First-principles data

According to OFR2, calcium iridate (CaIrO3) [P6322] (+1.5% biaxial strain in the (0001) plane, other dimensions held) has a density of states within about 0.2 eV of the Fermi level of 0.576 states/eV per atom, an energy relative to the unstrained cell of 4.045 meV/atom and a mean in-plane stress, positive in tension of 3.293 GPa.
According to AM05, NiCoHf2Si2Ge2 [P1] (P1 order with 50% unlike pairs) (remark: doubtful: it includes the strain energy of another functional's geometry) has an energy of formation of -0.60 eV per atom.
At the PET-MAD-S 1.6 (machine-learned potential) level, Bi2NiRuTi2 [I-42d] (+0.8% biaxial strain in the (001) plane) shows an energy relative to the unstrained cell of 1.567 meV/atom and a mean in-plane stress, positive in tension of 1.619 GPa.
At the MVS level, CuAl2O4 [Fd-3m] (-0.5% uniaxial strain along [001]) shows a net moment of 0.14 μB per atom.
According to HSEsol, Cd8Mg2S6TeSe3 [Pm] has a calculated band gap of 1.55 eV.
At the PET-OMat-S (machine-learned potential) level, CuCo3Zr8 [C222] shows an energy of formation of -0.22 eV per atom.
According to HSE06 hybrid DFT, SnCdMg2Se4 [C2] has a calculated band gap of 0.00 eV.
At the WC level, CdPt2Sc [P4/mmm] shows a density of states within about 0.2 eV of the Fermi level of 0.522 states/eV per atom and a mean Fermi velocity of 4.600 10⁵ m/s.
According to DFT (PBEsol), gahnite (zinc aluminate) has a volume of 9.5 Å³ per atom. In the lab, it shows a volume of 9.44 Å³/atom (diffraction).
According to DFT (PBEsol), Co8Fe [I4/mmm] (-1% uniaxial strain along [110]) has a density of states within about 0.2 eV of the Fermi level of 1.044 states/eV per atom, a spin polarisation near the Fermi level of -68.59 %, a largest spin moment on one atom of 2.569 μB, an energy relative to the unstrained cell of 0.575 meV/atom and a uniaxial stress, positive in tension of -1.811 GPa.
According to HSEsol, YKSiSe2S2 [P21] has a calculated band gap of 3.39 eV.
At the DFT (PBEsol) level, Bi2Ti2Sr2OF2 [I4/mmm] shows a calculated band gap of 0.00 eV.